Calculated properties

According to r2SCAN+rVV10, a neutral N vacancy in Sr2N in R-3m (N-rich) has a defect formation energy of 2.39 eV.
According to r2SCAN+rVV10, ZnGaOF3 in Pmn21 has a shear modulus G of 48 GPa and a Young's modulus E of 129 GPa.
At the HSE level, Bi<sub>6</sub>Sc<sub>5</sub>IrTe<sub>6</sub>O<sub>36</sub> in P321 shows a calculated band-gap energy (incl. SOC) of 2.12 eV.
According to r2SCAN+rVV10, the (20-1) surface of Pb11In6SnTe12I6 in Cm has a surface energy per unit area of 0.29 J/m2.
At the r2SCAN+rVV10 level, the (111) surface of La<sub>3</sub>AlC in Pm-3m shows a surface energy per unit area of 0.96 J/m2.
At the DD-r2SCANH with spin-orbit coupling level, TiTeO<sub>5</sub> in P2<sub>1</sub>/c shows a calculated band gap of 4.26 eV.
At the r²SCAN level, Na4MgMoN4 in I222 shows a calculated density of 3.02 g/cm^3, an E<sub>hull</sub> (compound itself excluded from the hull) of 53 meV atom⁻¹ and a crystal binding energy relative to isolated atoms of 3.60 eV/atom.
According to r2SCAN+rVV10, DyTiO<sub>3</sub>Cl in C2/m has a shear modulus G of 46 GPa and a Young's modulus E of 121 GPa.
According to r2SCAN, against HSE06's band edges, hydrogen at an interstitial site in Li<sub>2</sub>Ca<sub>2</sub>MgSn<sub>2</sub>Te<sub>6</sub> in R-3m has an E<sub>C</sub> − E<sub>D</sub> of 1.04 eV, an acceptor transition level relative to the valence band maximum of 0.26 eV, a deepest defect level measured from the nearest band edge of 0.26 eV and a formation energy of H_i⁺ at the VBM of 1.61 eV.
At the r2SCAN+rVV10 level, Pb4Zr3TiO12 in Pm shows a bulk modulus B of 132 GPa.
At the an estimate of Ce³⁺'s light (PBEsol ΔSCF and a learned potential's force constants, scaled to measurement) level, M-type GdTaO<sub>4</sub> in C2/c shows an estimated Ce³⁺ 5d→4f emission energy of 2.82 eV.
At the derived from HSE06, and from the study of self-trapping (r2SCAN, with the carrier's self-interaction removed), with any spin-orbit correction level, Ca4Al6O13 in I-43m shows a calculated conduction band minimum relative to the small hole polaron level, with any spin-orbit correction to E<sub>g</sub> of 3.42 eV.
At the HSE level, CaRu<sub>2</sub>O<sub>6</sub> in P-31m shows a calculated band gap of 2.35 eV.
According to r²SCAN, Sc<sub>4</sub>ZrN<sub>5</sub> in Immm has an atomic volume of 11.5 A^3/atom.
At the r2SCAN+rVV10 level, the (311) surface of Sr2(CN2)F2 in Cmce shows an electron affinity E<sub>ea</sub> calculated with a semilocal XC functional of 0.21 eV and a VBM depth below vacuum (semi-local functional) of 4.48 eV.
According to r²SCAN, AlGe<sub>14</sub>As in R3m has a calculated density of 5.04 g/cm^3, an E<sub>hull</sub> (compound itself excluded from the hull) of 65 meV atom⁻¹, a crystal binding energy relative to isolated atoms of 3.81 eV/atom and a DOS at the Fermi level of 0.02 per eV per atom.